Calculations on ordered Cd0.5Zn0.5O (P3m1, #156) ((0001) in-plane biaxial strain of +0.75%) with DFT-PBEsol yield a ΔE vs. the undeformed cell of 0.555 meV atom⁻¹ and an avg. in-plane stress (+ = tension) of 0.986 GPa. Calculations on cubic LaAlO3 (Pm-3m) with DFT-PBEsol (remark: without LO-TO splitting) yield a highest Γ-point phonon frequency of 693 cm^-1. In the lab, PbZrO3 (Pbam) shows a volume of 14.25 Å³/atom (300 K, diffraction). Calculations on PbZrO3 (P4mm) with MACE-MPA-0 (machine-learned potential) yield an average volume per atom of 15.2 Å³/atom. Calculations on LaAu3GaAl (P2/m) with PET-OMat-S (machine-learned potential) yield a K_0 of 97 GPa. When unstrained Ti3Sb (Pm-3n) is measured, the volume is 17.76 Å³/atom (diffraction). Calculations on Ti3Sb (Pm-3n, #223) (uniaxial [001] strain of -0.8%) with DFT-PBE yield an average volume per atom of 17.7 Å³/atom. With WC, we obtain for V4AlTe8 (F-43m, #216) (remark: doubtful) a DOS within ~0.4 eV of E_F of 0.473 states/eV per atom and a spin polarization ratio near the Fermi energy of 48.59 %. With optB88-vdW, we obtain for Zn2SSe (P-4m2) a total energy with respect to the R3m-ordered phase of -2.825 meV atom⁻¹. With DFT-PBEsol, we obtain for trigonal Te (P3221) (+0.8% uniaxial strain along [1-100]) a lowest zone-centre optic mode frequency (negative when imaginary) of 79.85 cm^-1. With PET-OMat-S+D3(BJ) (machine-learned potential), we obtain for ordered In0.25Ga0.75Te0.25Se0.75 (P3m1, #156) ((0001) in-plane biaxial strain of +3%) an average volume per atom of 27.9 Å³/atom. Measurements on Co2Si (Pnma) find a formation enthalpy of -0.399 eV/atom (298 K). With PET-OMat-S (machine-learned potential), we obtain for Co2Si (Fm-3m, #225) a ΔH_f of -0.22 eV atom⁻¹. Calculations on ordered ZnS0.5Te0.5 (P3m1, #156) (P3m1-type order, 12% pairs of dissimilar atoms) with Stillinger-Weber (force field) yield an energy relative to the P3m1 ordering with 25% unlike pairs of -2.108 meV atom⁻¹. With MACE-MPA-0 (machine-learned potential), we obtain for Hf2Ti2VN5 (I4/mmm, #139) an average volume per atom of 10.5 Å³/atom. Calculations on AsAlNSb (R3m) with DFT-PBEsol yield a lowest zone-centre optic mode frequency (negative when imaginary) of -90.53 cm^-1. Calculations on ScIn2B3N6 (P31m, #157) with DFT-PBEsol yield a calculated E_g^dir of 1.796 eV. With DFT-PBE, we obtain for CdSnO3 (C2/m, #12) (uniaxial [010] strain of +1.2%) an average volume per atom of 14.5 Å³/atom. Calculations on ordered AlAs0.5Sb0.5 (P-4m2, #115) (ordered P222 structure) with DFT-HSE06 yield a calculated energy gap of 1.39 eV. With DFT-r2SCAN, we obtain for Ta3V7Ge6 (P-62m, #189) (remark: doubtful: it includes the strain energy of another functional's geometry) a ΔH_f of -0.39 eV atom⁻¹. Calculations on TiNbN2 (P4/mmm, #123) with DFT-r2SCAN yield a DOS within ~0.2 eV of E_F of 0.457 states/eV per atom and an average electron speed at the Fermi level of 7.979 10⁵ m/s. Calculations on Pt2TlS3 (P-3m1, #164) ((0001) in-plane biaxial strain of -0.75%) with DFT-PBE yield an a of 7.148 Å, a unit-cell parameter c of 6.315 Å, a calculated density of 8.209 g/cm^3, an avg. NN distance r_NN of 2.487 Å, a minimum first-shell distance around S of 2.357 Å and a longest center-to-vertex distance in the S coordination polyhedron of 2.408 Å. With EAM (force field), we obtain for TiAl (P-6m2, #187) ((0001) in-plane biaxial strain of +2%) (remark: without LO-TO splitting) a highest Γ-point phonon frequency of 410 cm^-1. With DFT-PBEsol, we obtain for sigma-Ni2P2O7 ((001) in-plane biaxial strain of -1%) (remark: not the ground state) a longest center-to-vertex distance in the O coordination polyhedron of 1.560 Å and a lattice strain perpendicular to the (001) planes of 1.063 %. Calculations on a sheet of NiO (biaxially strained in plane by +0.75%) with DFT-r2SCAN yield a work function of 4.87 eV. With rev-vdW-DF2, we obtain for LiAg3Pd2H4 (Amm2, #38) a DOS within ~0.2 eV of E_F of 0.129 states/eV per atom. With MACE-MPA-0 (machine-learned potential), we obtain for Na2InCrO4 (C2/m) (+1.5% biaxial strain in the (001) plane, other dimensions held) a ΔE vs. the undeformed cell of 3.822 meV atom⁻¹ and an avg. in-plane stress (+ = tension) of 3.301 GPa. With DFT (LDA), we obtain for Sr2ZrRuO6 (I4/m, #87) (uniaxial [100] strain of +1.5%) a net magnetic moment μ of 0.20 Bohr magnetons per atom. With DFT-PBEsol, we obtain for a sheet of SnTe an a of 4.476 Å, an avg. NN distance r_NN of 2.885 Å, a thickness t measured between outermost atomic centres of 3.135 Å, a minimum first-shell distance around Sn of 2.885 Å and a longest center-to-vertex distance in the Sn coordination polyhedron of 3.175 Å. Calculations on GeSiCSn (Pmm2, #25) with DFT-r2SCAN yield a longest center-to-vertex distance in the C coordination polyhedron of 1.907 Å. Calculations on AgSi4 (Fmmm, #69) with DFT-PBE (remark: doubtful: it includes the strain energy of another functional's geometry) yield a ΔH_f of 0.38 eV atom⁻¹. With DFT-PBEsol, we obtain for ordered Ta0.5Nb0.5Ru3 (P4/mmm, #123) ((100) in-plane biaxial strain of -1.5%) a calculated energy gap of 0.00 eV. With DFT-PBEsol, we obtain for BaTe2 (I4/mcm) (remark: doubtful: the gap is so narrow that the bands may be inverted) a directional harmonic mean hole mass ⟨1/m_h*⟩⁻¹ of 0.363 m_0. Calculations on ordered In0.125Ga0.5Al0.375N (Cm, #8) (+3% strain along [001], no Poisson relaxation) with DFT-PBE yield a ΔE vs. the undeformed cell of 9.910 meV atom⁻¹ and a uniaxial stress (tension positive) of 8.960 GPa. When C (Fd-3m) is measured, the highest zone-centre phonon is 1331 cm⁻¹ (diamond, Raman). Calculations on C (Fd-3m, #227) with revTPSS (remark: without LO-TO splitting) yield a highest Γ-point phonon frequency of 1301 cm^-1.